Benchmark for C12H22Se2Si2 (P-1)

Volume
- experiment: 11.21 Å³/atom (200 K, diffraction)
- calculated, r2SCAN+rVV10: 10.55 Å³/atom